r2SCAN run on TmCuPb intermetallic (P63mc) finished: volume per atom = 21.6 Å3/atom
r²SCANh run on Mg11Zn24BeO36 (magnesium zinc beryllium oxide) (Fmm2) finished: total magnetic moment per atom = 0.00 μ_B/atom
r2SCAN run on HfNbSn intermetallic (Cmce) finished: K0 = 135 GPa
derived from a search for surface states (r²SCAN+rVV10) run on Tl2MgSnSe4 (thallium magnesium tin selenide) (I-42m) (remark: may differ on a face or cut of like energy; a narrow gap among heavy atoms, without spin-orbit coupling) finished: surface-to-bulk band gap ratio (semilocal DFT) = 100 %
HSE06 run on Lu2Zr2O7 pyrochlore finished: formation energy from the elements = -3.56 eV atom⁻¹
r²SCAN+U run on Nd8YCr7O24 (neodymium yttrium chromium oxide) (P-1) (remark: 4f moments left out) finished: total magnetic moment per atom = 0.07 μ_B/atom
r²SCAN+U run on La2FeGaO6 (lanthanum iron gallium oxide) (P21/c) finished: maximum on-site magnetic moment = 3.99 μB, saturation magnetization = 0.00 T, energy gain of the FM state over the most stable alternative spin configuration = -21 meV per magnetic atom
r2SCAN run on Ta4Ni2C (tantalum nickel carbide) (Fd-3m) finished: G-modulus = 115 GPa, modulus of elasticity = 298 GPa
r2SCAN run on Sc2Ni3IrGe4 (P4mm) finished: formation energy from the elements = -0.59 eV atom⁻¹
r2SCAN run on Cu2HgGeSe2S2 (C2) finished: ρ = 6.02 g cm⁻³, energy above the convex hull of competing phases = 19 meV per atom, cohesive energy = 3.22 eV atom⁻¹
the study of a defect (r²SCAN, against HSE06's band edges) run on Cu2ZnSnSe2S2 (Fmm2), H interstitial defect finished: ΔEf of the defect at midgap under optimal growth conditions for its formation = 1.45 eV
r2SCAN run on ZrTi5C3 (zirconium titanium carbide) (C2/m) finished: calculated VBM–CBM gap = 0.00 eV
r2SCAN run on ScVO3 (scandium vanadium oxide) (Ibca) finished: formation energy from the elements = -3.25 eV atom⁻¹
r2SCAN run on LaB6 (lanthanum boride) (Pm-3m) finished: volume per atom = 10.2 Å3/atom; vs experimental value: volume 10.26 Å³/atom (diffraction)
r2SCAN run on BaLaO (barium lanthanum oxide) (P4/nmm) finished: formation energy from the elements = -2.02 eV atom⁻¹
HSE06 run on Ag2PbGeS4 (Ama2) finished: calculated Eg^dir = 2.58 eV, calculated Eg (with SOC) = 2.06 eV, ρ = 5.53 g cm⁻³, energy above the convex hull of competing phases = -4 meV per atom; vs experimental value: band gap 1.68 eV (orthorhombic), band gap 1.82 eV (absorption onset)